Computed values

body-centered tetragonal zinc monoxide (biaxially strained by -0.5% in the (001) plane) was studied in DFT-PBE (remark: doubtful), where its static dielectric constant equals 10. Measurements on unstrained ZnO (P63mc) find a static permittivity of 9 (300 K, bulk material). AlGaCoRu in P4mm, No. 99 was studied in TPSS (remark: doubtful: it includes the strain energy of another functional's geometry), where its E_f equals -0.5 eV/atom. ThRb2F6 in P-62m, No. 189 was studied in DFT (r2SCAN), where its lowest optical-branch frequency at the BZ center (negative for an imaginary mode) equals 52.80 cm⁻¹, its mean electronic dielectric constant ε_∞ equals 2.289, its direction-averaged n(0) equals 1.513 and its n_e − n_o equals 0.030. Within PBE0@PBE, HfSiO4 (hafnium(IV) silicate) in P-4m2, No. 115 (under 5 GPa pressure) is found to have a calculated minimum direct band gap of 4.850 eV. Within DFT-PBE, rock-salt cerium monotelluride (biaxially strained by -0.75% in the (001) plane) is found to have a density of states within about 0.2 eV of the Fermi energy of 3.787 states/eV per atom, a Fermi velocity averaged over the Fermi surface of 1.031 10⁵ m/s, a spin polarization around the Fermi energy of 74.76 % and a largest on-site spin moment of 0.814 μB. In experiments on unstrained CeTe (NaCl structure, Fm-3m), the ordered moment is 0.2 μB (for Ce). Ta6CN2 in P312, No. 149 (biaxially strained by -0.8% in the (10-10) plane) was studied in DFT (r2SCAN), where its average volume per atom equals 13 A^3/atom. AlIn6As7 in Cm, No. 8 was studied in DFT-PBEsol, where its E_f equals -0.2 eV/atom. Mg4CuAs3 in P-6m2, No. 187 was studied in DFT-PBEsol, where its average volume per atom equals 21 A^3/atom. Within DFT (LDA), ordered Hg0.5Zn0.5Te in P-4m2, No. 115 is found to have an average volume per atom of 30 A^3/atom. 2H-CuScO2 in P63/mmc (on the lattice of CuInO2) was studied in GW (G₀W₀@PBE), where its calculated minimum direct band gap equals 3.530 eV. In experiments on unstrained CuScO2 (3-layer polytype, R-3m), the optical gap is 3.88 eV (powder, UV-vis absorption spectra). Within DFT-PBEsol, RbI3 (rubidium triiodide) in I4/mmm, No. 139 is found to have an average volume per atom of 41 A^3/atom. Al2TaTi in Amm2, No. 38 was studied in DFT-PBEsol, where its unit cell dimension a equals 2.798 angstrom, its b-axis length equals 5.593 angstrom, its c lattice constant equals 24.59 angstrom, its density ρ equals 7.321 g/cm3 and its average nearest-neighbor distance equals 2.793 angstrom.